cubic FeCoAlGe [F4̄3m] was studied in r²SCAN, where its maximum local magnetic moment equals 1.24 Bohr magnetons, its saturation magnetization equals 0.00 T, its magnitude of the spin polarisation of the Fermi-level density of states equals 0.00 % and its energetic preference for ferromagnetism over the lowest-lying alternative ordering equals -87 meV per magnetic atom. triclinic Lu₃V₈SiO₂₄ [P1] was studied in HSE06, where its maximum local magnetic moment equals 0.74 Bohr magnetons, its saturation magnetization equals 0.00 T and its energetic preference for ferromagnetism over the lowest-lying alternative ordering equals -3 meV per magnetic atom. Within r²SCAN, rhombohedral Fe₁₃Cu₂Si₄ [R3̄m] is found to have a maximum local magnetic moment of 2.72 Bohr magnetons, a saturation magnetization of 1.64 T, a magnitude of the spin polarisation of the Fermi-level density of states of 30 % and an energetic preference for ferromagnetism over the lowest-lying alternative ordering of 21 meV per magnetic atom. triclinic Ca₂Mo₃O₈ [P1̄] was studied in r2SCAN+U+rVV10, where its maximum local magnetic moment equals 1.08 Bohr magnetons and its saturation magnetization equals 0.13 T. Within r2SCAN+U+rVV10, trigonal MnCr₂O₈ [P3̄] (remark: the magnetic order is undecided) is found to have a maximum local magnetic moment of 2.52 Bohr magnetons, a saturation magnetization of 0.25 T and an energetic preference for ferromagnetism over the lowest-lying alternative ordering of 0.0 meV per magnetic atom. Within r²SCAN, hexagonal HfNi₄Cu [P6₃mc] (remark: the magnetic order is undecided) is found to have a maximum local magnetic moment of 0.40 Bohr magnetons, a saturation magnetization of 0.15 T, a magnitude of the spin polarisation of the Fermi-level density of states of 58 % and an energetic preference for ferromagnetism over the lowest-lying alternative ordering of 2 meV per magnetic atom. L12 Mn₃Ge [Pm3̄m] was studied in r²SCAN, where its maximum local magnetic moment equals 3.51 Bohr magnetons, its saturation magnetization equals 0.00 T, its magnitude of the spin polarisation of the Fermi-level density of states equals 0.00 % and its energetic preference for ferromagnetism over the lowest-lying alternative ordering equals -115 meV per magnetic atom. Measurements on it find an ordered moment of 0.87 μB (powder, for Mn, saturation magnetisation per Mn). Measurements on Mn3Ge (D0_22, I4/mmm) find a saturation magnetisation of 0.09 T (298 K). Within r²SCAN, orthorhombic LuY₂PtC [Cmcm] (remark: the magnetic order is undecided) is found to have a maximum local magnetic moment of 0.03 Bohr magnetons, a saturation magnetization of 0.03 T and a magnitude of the spin polarisation of the Fermi-level density of states of 4 %.